First-principles data

Calculations on lanthanum stannate (P21/c, #14) with DFT (r2SCAN) yield a rigidity modulus of 42 GPa and an E of 98 GPa.
With DFT (r2SCAN), we obtain for Ag5BiO4 (P21/c, #14) an atomic volume of 16 Å^3/atom. Experiment gives it a volume of 16.38 Å³/atom (diffraction).
With DFT (r2SCAN), we obtain for the (131) surface plane of Y2InSn3 (Cmmm, #65) a WF of 3.8 eV.
Calculations on Co2Ge3O8 (Pmn21, #31) with r2SCAN, with HSE06's ε∞ yield a highest Γ-point phonon frequency including LO–TO splitting of 751 cm^-1.
With DFT (r2SCAN), we obtain for the (100) surface plane of fcc samarium metal a WF of 2.6 eV. As measured, Sm (rhombohedral, R-3m) has a work function of 2.7 eV.
With DFT (r2SCAN), we obtain for Sr9Cu2Zn4O14 (C2/m, #12) (remark: without LO-TO splitting) a highest phonon wavenumber at q = 0 (without LO–TO splitting) of 659 cm^-1.
With DFT (r2SCAN), we obtain for the (100) surface plane of Zn2GeSe4 (I-42m, #121) a surface energy per unit area of 0.4 J m⁻².
Calculations on ZnBe2S3 (Fdd2, #43) with HSE06 with spin-orbit coupling where it matters, at 300 K yield a hole density-of-states effective mass (HSE06) of 1.12 m_0.
Calculations on GaSe2 (P-1, #2) with r2SCAN+D4 yield a rigidity modulus of 13 GPa and an E of 33 GPa.
Calculations on the (31-1) surface plane of Ag5Al3 (C2/m, #12) with DFT (r2SCAN) yield a WF of 4.5 eV.
With DFT (r2SCAN), we obtain for Co4GaGe3 (R3, #146) a net spin moment of 0.4 μ_B/atom.
With DFT (r2SCAN), we obtain for CaGe4O9 (C2, #5) an optical dielectric constant of 3.29, a lowest zone-centre optical mode frequency of 102 cm^-1 and a highest Γ-point phonon frequency including LO–TO splitting of 924 cm^-1.
With DFT (r2SCAN), we obtain for CaIr2O6 (P-31m, #162) a bulk modulus K of 111 GPa.
With r2SCAN+rVV10, we obtain for Hg5Se4S (R3m, #160) a calculated density of 7.93 g/cm^3, an energy relative to competing phases of 32 meV per atom, a cohesive energy of 1.98 eV/atom and a density of states at the Fermi energy of 0.01 per eV per atom.
Calculations on Sc7Ir2S2 (Imm2, #44) with DFT (r2SCAN) yield a formation energy per atom of -1.2 eV/atom.
Calculations on the (100) surface of Y5Hg2Te2 (Cmce) with r2SCAN+rVV10 yield a WF of 3.6 eV.
Calculations on spinel Y2MgTe4 with DFT (r2SCAN) yield a formation energy per atom of -1.5 eV/atom.
With r2SCAN+D3, we obtain for antimony selenide iodide (Pnma, #62) a Debye sound velocity of 1.47 km s⁻¹, a maximum speed of sound in any direction of 3.19 km s⁻¹, a slowest speed of sound in any crystal direction of 1.03 km s⁻¹, a characteristic acoustic impedance of the polycrystalline material of 13.7 MRayl and a Cahill minimum thermal conductivity κ_min at room temperature of 0.28 W/mK.
With DFT (r2SCAN), we obtain for Hf2CN (P4/mmm, #123) a rigidity modulus of 205 GPa and an E of 490 GPa.
Calculations on Y4MgCu (F-43m, #216) with DFT (r2SCAN) yield a calculated density of 4.43 g/cm^3, an energy relative to competing phases of 7 meV per atom, a cohesive energy of 3.79 eV/atom and a density of states at the Fermi energy of 1.03 per eV per atom.
Calculations on NbSe2Cl2 (P-1, #2) with AMSET (on r2SCAN's bands) yield a μe in the photodiode of 13.7 cm²/(V s) and a μh (photodiode) of 7.1 cm²/(V s).
Calculations on orthorhombic iron disilicide (temperature: 600, carriers: holes, doping: 19) with AMSET, without screening, in r2SCAN with spin-orbit coupling yield a μh (AMSET, 600 K) of 40 cm²/(V s), a p-type Seebeck coefficient S (10¹⁹ cm⁻³, 600 K, AMSET) of 393 μV K⁻¹ and a p-type PF_max (AMSET, 600 K) of 21.4 μW/(cm K²).
Calculations on Zn2GeS4 (I-42m) with r2SCAN+rVV10, Reuss's bound at 300 K yield a r2SCAN Reuss-averaged bulk modulus at room temperature of 47.8 GPa.
Calculations on Pd2Te (Pnma, #62) with DFT (r2SCAN) yield a ratio of the two largest principal plasma energies (smaller/larger) of 0.82, a fraction of incident solar radiation absorbed by a flat surface of 41 %, a visible light transmission (VLT) at 10 nm film thickness of 35 %, a Q_LSP (−ε′/ε″) at 633 nm of 0.36, a reflectivity at 633 nm of 56 % and a variation of reflectance R with polarisation at 633 nm of 6 points.
With DFT (r2SCAN), we obtain for TlSc4N3 (P63/mmc, #194) a rigidity modulus of 102 GPa and an E of 247 GPa.
Calculations on 1T-HfTe2 (P-3m1) with DFT (r2SCAN) yield a bulk modulus K of 20 GPa.
With DFT (r2SCAN), we obtain for BaCaFeN2 (C2/m, #12) a calculated electronic band gap of 1.0 eV.
With r2SCANh, we obtain for CuHgMn2O6 (C2/m, #12) a net spin moment of 0.0 μ_B/atom.
Calculations on InAl7Sb8 (F-43m, #216) with r2SCAN+rVV10 yield a lattice thermal conductivity along the most conductive direction at room temperature (BTE, r2SCAN) of 27.04 W/mK and an increase in lattice thermal conductivity on isotopic purification at room temperature (dispersion-corrected r2SCAN) of 1.9 %.
Calculations on KGe2V3O9 (P63/mmc, #194) with r2SCAN+U, with HSE06's ε∞ yield a highest Γ-point phonon frequency including LO–TO splitting of 1021 cm^-1 and a largest principal refractive index of 1.91.
With DFT (r2SCAN), we obtain for Ti8O13 (R-3, #148) a lattice thermal conductivity along the most conductive direction at room temperature (BTE, r2SCAN) of 2.81 W/mK and a lattice thermal conductivity enhancement on isotopic purification at room temperature (r2SCAN) of 0.17 %.
With r2SCAN+DMFT at 600 K with no U on the anions and a fixed double counting, we obtain for CuNi3O6 (Cmmm, #65) (double counting: fixed, bands: r2scan, kelvin: 600, wavelength: 5000) a paramagnetic gap from the DMFT optics calculation of 0.0 eV, a reflectivity at 5000 nm (DMFT) of 68 %, an α(5000 nm) from DMFT of 12.9 per μm, a conductivity spectral weight from 0 to 0.5 eV in DMFT, normalised to its band-theory value of 85 %, a DMFT solar absorptance of a flat metal surface of 48.2 % and a DMFT luminous transmittance of a 10 nm thick metallic film of 33 %.